Computed values

Experimentally, InSe (R3m) has a band gap of 1.29 eV (γ). With PBE0, we obtain for 3R-InSe a theoretical bandgap of 2.15 eV.
As measured, Na2S (Fm-3m) has a formation enthalpy of -365 kJ/mol (298 K, thermochemical tables). With PBE0, we obtain for antifluorite Na2S (Fm-3m) a ΔE_f of -1.19 eV atom⁻¹.
Calculations on monoclinic SrGa₂O₄ (P2₁/c) with r²SCAN yield an a of 8.387 Å, a unit cell dimension b of 8.990 Å, a c of 10.687 Å and a β of 93.98 deg.
Experiment gives LuFe2O4 (R-3m) a saturation moment per atom of 0.4143 μB (charge-ordered layered rhombohedral-derived, magnetisation). Calculations on rhombohedral LuFe₂O₄ (R3̄m) with vdW-DF3-opt2 (remark: in its own antiferromagnetic order) yield a total magnetic moment per atom of 0.00 μB/atom.
With optB86b-vdW, we obtain for hexagonal ReB₄ (P6₃/mmc) an effective isotropic shear modulus μ of 220 GPa, an effective isotropic Young modulus Y of 535 GPa, a ν_iso of 0.214, a second-order elastic constant C11 of 568 GPa, a second-order elastic constant C12 of 128 GPa and a second-order elastic constant C13 of 122 GPa.
With vdW-DF3-opt2, we obtain for hexagonal IrSi₃ (P6₃mc) a total magnetic moment per atom of 0.00 μB/atom.
In the lab, LiH (Fm-3m) shows a shear modulus of 35.6 GPa (powder, ultrasonic pulse-echo), a Young's modulus of 77.6 GPa (powder, ultrasonic pulse-echo), a Poisson's ratio of 0.08 (polycrystal, 298 K, 7Li isotope, ultrasound), a C11 of 66.8 GPa (single crystal, 298 K, 7Li isotope, adiabatic) and a C12 of 15 GPa (single crystal, ultrasonic). Calculations on cubic LiH (Fm3̄m) with revPBE yield an effective isotropic shear modulus μ of 39.4 GPa, an effective isotropic Young modulus Y of 85.0 GPa, a ν_iso of 0.0787, a second-order elastic constant C11 of 74.4 GPa, a second-order elastic constant C12 of 13.2 GPa and a second-order elastic constant C13 of 13.2 GPa.
Experimentally, AgBr (Fm-3m) has a volume of 24.07 Å³/atom (diffraction). With BEEF-vdW, we obtain for rock-salt AgBr (Fm3̄m) an atomic volume of 26.2 Å³/atom.
With MS2, we obtain for Cu3N (Pm-3m) (remark: the highest polar mode's) an ω_TO(Γ) of 678 cm^-1.
Experiment gives Si (Fd-3m) a C33 of 166.1 GPa (single crystal, sample axes, axes 1 and 2 not cube axes, laser ultrasonics group velocity) and a C44 of 79.57 GPa (single crystal, 298 K). With rVV10, we obtain for diamond cubic Si a second-order elastic constant C33 of 150 GPa, a second-order elastic constant C44 of 75.7 GPa and a second-order elastic constant C66 of 75.7 GPa.
As measured, MgO (Fm-3m) has a band gap of 7.8 eV. With QSGW with the vertex, we obtain for MgO (Fm-3m) (on the r2SCAN structure) a theoretical smallest direct gap of 8.73 eV.
When CuGaO2 (R-3m) is measured, the highest zone-centre phonon is 729 cm⁻¹ (rhombohedral delafossite, Raman spectroscopy). Calculations on α-CuGaO₂ with revTPSS (remark: without LO-TO splitting) yield a top zone-centre optical mode of 702 cm^-1.
In experiments on Mo2N (I41/amd), the volume is 11.76 Å³/atom (diffraction). Calculations on tetragonal Mo₂N with vdW-DF3-opt2 yield an atomic volume of 11.9 Å³/atom.
Calculations on tetragonal Mn₇SiO₁₂ (I4₁/acd) with r²SCAN yield an energy of cohesion of 5.30 eV atom⁻¹.
Measurements on LaNi5 (P6/mmm) find a bulk modulus of 126.8 GPa (single crystal). Calculations on CaCu5-type LaNi₅ with r²SCAN+D4 yield an incompressibility of 151 GPa.
In experiments on SrCu2O2 (I41/amd), the band gap is 3.3 eV (298 K). Calculations on SrCu2O2 (I41/amd) with MS2 yield a theoretical smallest direct gap of 1.81 eV.
Experiment gives TlHgCl3 (Pnma) a band gap of 2.74 eV (single crystal, 292 K, optical absorption edge). Calculations on orthorhombic TlHgCl₃ (Pnma) with SCAN yield a theoretical smallest direct gap of 3.06 eV.
Experimentally, Ba4B11O20F (Cmc21) has a volume of 12.04 Å³/atom (296 K, diffraction). Calculations on orthorhombic Ba₄B₁₁O₂₀F (Cmc2₁) with r²SCAN+rVV10 yield an atomic volume of 11.9 Å³/atom.
As measured, TaSi2 (P6422) has a volume of 14.47 Å³/atom (diffraction). With OFR2, we obtain for hexagonal TaSi₂ an atomic volume of 14.3 Å³/atom.
With r²SCANh, we obtain for orthorhombic Sr₂SnSe₅ (P2₁2₁2) a ΔE_f of -1.40 eV atom⁻¹.
Measurements on La2O3 (P-3m1) find a = 3.938, c = 6.142 Å (hexagonal). With BEEF-vdW, we obtain for hexagonal La₂O₃ (P3̄m1) an a of 3.951 Å and a c of 6.237 Å.
As measured, Ba2TiO4 (P21/c) has a volume of 17.61 Å³/atom (diffraction). With vdW-DF2, we obtain for beta-Ba₂TiO₄ an atomic volume of 19.0 Å³/atom.
Calculations on α-Ag₃VO₄ with r²SCAN yield an energy of cohesion of 4.34 eV atom⁻¹.
Calculations on Hf3Ge2 (P4/mbm) with r²SCAN yield a ΔE_f of -0.76 eV atom⁻¹.
With rev-vdW-DF2, we obtain for CsBa2SnS4Cl (P21/c) an a of 9.992 Å, a unit cell dimension b of 8.844 Å, a c of 12.515 Å and a β of 90.83 deg.
As measured, Ni3S4 (Fd-3m) has a = 9.48 Å. Calculations on Ni3S4 (Fd-3m) with BLYP yield an a of 9.671 Å.
In experiments on CaMgSi (Pnma), the band gap is 0.26 eV (photoemission). With vdW-DF2, we obtain for orthorhombic CaMgSi (Pnma) a theoretical bandgap of 0.13 eV.
In the lab, InVO4 (Cmcm) shows a bulk modulus of 69 GPa (CrVO4-type). With revTPSS, Reuss's bound, as under hydrostatic pressure, we obtain for orthorhombic InVO₄ (Cmcm) an incompressibility of 72 GPa.
With rev-vdW-DF2, we obtain for CeSn3 (Pm-3m) a Ce spin moment of 0.72 Bohr magnetons.
In the lab, KAl3(SO4)2(OH)6 (R-3m) shows a volume of 9.32 Å³/atom (diffraction). Calculations on alunite (KAl₃(SO₄)₂(OH)₆) with RPBE yield an atomic volume of 10.7 Å³/atom.
With PBEsol-1/2, we obtain for monoclinic LuCd₄O(BO₃)₃ (Cm) (geometry: r2SCAN) a theoretical bandgap of 4.62 eV.
Calculations on corundum-type Mg4Ta2O9 (P-3c1) with r²SCAN+rVV10 yield an energy of cohesion of 6.45 eV atom⁻¹.